Simulation summary

Task: estimate the GGA-PBEsol result for La2GaAl2Ge [P-6m2].
Answer: volume 23 Å³ per atom

Q: What does vdW-DF3-opt2 give for C18H8N4O2 [C2/m]?
A: The volume is 9 Å³ per atom.
Experimentally, C18H8N4O2 (C2/m) has a volume of 10.04 Å³/atom (296 K, diffraction).

Q: What does HISS+SOC give for Hf3SiO8 [I-42m]?
A: The volume is 10 Å³ per atom.

Task: estimate the r²SCAN result for Cs2CdGeTe4 [I-42m].
Answer: volume 40 Å³ per atom

Task: estimate the BEEF-vdW result for CrMo2SiN2 [P4mm].
Answer: volume 11 Å³ per atom

Task: estimate the r²SCAN result for Ti3MoCu4 [R-3m].
Answer: volume 14 Å³ per atom

Q: What does GGA-PBEsol give for Li4FeN2 [Immm] (remark: doubtful: this method may have relaxed the cell to another structure than the given one)?
A: The volume is 12 Å³ per atom.

Q: What does GGA-PBEsol give for BaCdO2 [P3121]?
A: The volume is 19 Å³ per atom.
When BaCdO2 (Pnma) is measured, the volume is 16.86 Å³/atom (diffraction).

Task: estimate the PET-OMAD-S (machine-learned potential) result for Hf3Ge2 [P4/mbm] (at 2.5 GPa).
Answer: volume 18 Å³ per atom

Task: estimate the GGA-PBEsol result for InScTl2Se4 [P2/m].
Answer: volume 26 Å³ per atom

Task: estimate the rVV10 result for C6N12O16 [P21/c] (at 1 gigapascals).
Answer: volume 11 Å³ per atom
In the lab, C6N12O16 (P21/c) at ambient pressure shows a volume of 12.14 Å³/atom (298 K, diffraction).

Task: estimate the PET-OMat-S (machine-learned potential) result for Ni5Al [P4/mmm].
Answer: volume 11 Å³ per atom

Task: estimate the r²SCAN result for Au7Cu [Fmmm].
Answer: volume 17 Å³ per atom

Q: What does GGA-PBEsol give for UPd4Al [F-43m]?
A: The volume is 17 Å³ per atom.

Q: What does LDA give for K5H4Br [R-3m]?
A: The volume is 23 Å³ per atom.

Task: estimate the PET-OMat-S+D3(BJ) (machine-learned potential) result for PbCdF4 [P4/mmm].
Answer: volume 15 Å³ per atom

Task: estimate the r²SCAN result for Zr4B2SbS [P-6m2].
Answer: volume 18 Å³ per atom

Q: What does EAM (force field) give for Co3FeNi4 [Cm]?
A: The volume is 11 Å³ per atom.

Q: What does GGA-PBEsol give for VMoB2 [Cc]?
A: The volume is 10 Å³ per atom.

Task: estimate the GGA-PBEsol result for InGa3N2As2 [R3m] (at 12 GPa).
Answer: volume 15 Å³ per atom

Q: What does r²SCAN give for chalcopyrite AgGaS2 (biaxially strained by +1.6% in the (110) plane)?
A: The volume is 22 Å³ per atom.
In experiments on unstrained AgGaS2 (I-42d), the volume is 21.15 Å³/atom (diffraction).

Q: What does MACE-MPA-0 (machine-learned potential) give for Lu2PN2 [I4/mmm]?
A: The volume is 18 Å³ per atom.

Task: estimate the HSEsol result for CrMnAs2 [Pmn21] (+0.5% biaxial strain in the (100) plane) (remark: doubtful: it relaxed to a cell whose proportions differ from the given one's by over 8%).
Answer: volume 17 Å³ per atom

Task: estimate the GGA-PBEsol result for HfTa2TiO8 [P2/m] (remark: doubtful).
Answer: volume 12 Å³ per atom

Task: estimate the GGA-PBEsol result for Hf3O5 [C2/c].
Answer: volume 13 Å³ per atom

Q: What does GFN1-xTB (tight binding) give for ordered Sn0.5Ge0.4375Si0.0625 [P3m1]?
A: The volume is 28 Å³ per atom.

Q: What does PET-OMAD-S (machine-learned potential) give for In2Ge2O7 [Fd-3m] (biaxially strained by -1.5% in the (111) plane)?
A: The volume is 10 Å³ per atom.
Experiment gives unstrained In2Ge2O7 (C2/m) a volume of 12.54 Å³/atom (diffraction).

Q: What does r²SCAN+rVV10 give for WMoS2Se2 [P-6m2]?
A: The volume is 19 Å³ per atom.

Q: What does MACE-MPA-0 (machine-learned potential) give for NaAuO2 [Cmcm]?
A: The volume is 16 Å³ per atom.

Q: What does r²SCAN+D3(BJ) give for IF5 [Cmc21] (at 1 GPa)?
A: The volume is 15 Å³ per atom.
In experiments on IF5 (C2/c) at ambient pressure, the volume is 15.91 Å³/atom (diffraction).

Task: estimate the PET-OMat-S (machine-learned potential) result for MnWP2 [P63/mmc].
Answer: volume 14 Å³ per atom

Q: What does EAM (force field) give for TiCo2Al2 [R3m] (remark: doubtful: it relaxed to a cell whose proportions differ from the given one's by over 8%)?
A: The volume is 15 Å³ per atom.